Calculations on C4H8N10O8 (space group P-1) ((001) biaxial strain, ε = +3%) with r2SCAN+D3(BJ) (remark: doubtful) yield a reciprocal of the direction-averaged inverse hole effective mass of 6.518 mₑ.
Calculations on CaAuBi (space group P63mc) (-1.5% biaxial strain in the (0001) plane) with r2SCAN yield an atomic volume of 25.8 Å³/atom. In experiments on unstrained CaAuBi (F-43m), the volume is 26.80 Å³/atom (diffraction).